First-principles data

compound	space group	system	theory	result
VCrC	P2_12_12	(101) face	r2SCAN	surface energy 2.8 J/m2
SnW2O8	P2/c	-	strained cells' stresses (r2SCAN)	longitudinal modulus, as AMSET was given it 198 GPa
Na2PdO2	Immm	-	HSE06+D3	energy of formation -1.2 eV/atom
tetragonal BaMoO4	-	pH: 7	a Pourbaix diagram (r2SCAN, with tabulated energies of ions and oxides)	driving force to decompose in water at pH 7 and 1.23 V 0.02 eV per atom; share of its atoms other than O and H that dissolve or leave as gas at pH 7 and 1.23 V 100 %; volume of the solids with oxygen that it turns into at pH 7 and 1.23 V, over its own 0.0
Li3Ta4O12	P1	-	r2SCAN	shear modulus 80 GPa; Young's modulus 195 GPa
BaSrLuBiO6	F-43m	-	r2SCAN	volume 15 Å³/atom
BaSe2S	P21	temperature: 900, bands: hse06, carriers: electrons, doping: 19	perturbation theory (r2SCAN)	electronic permittivity, as AMSET was given it 6.5
Pb2Ga2S5	Pbca	-	HSE06	calculated band gap 2.5 eV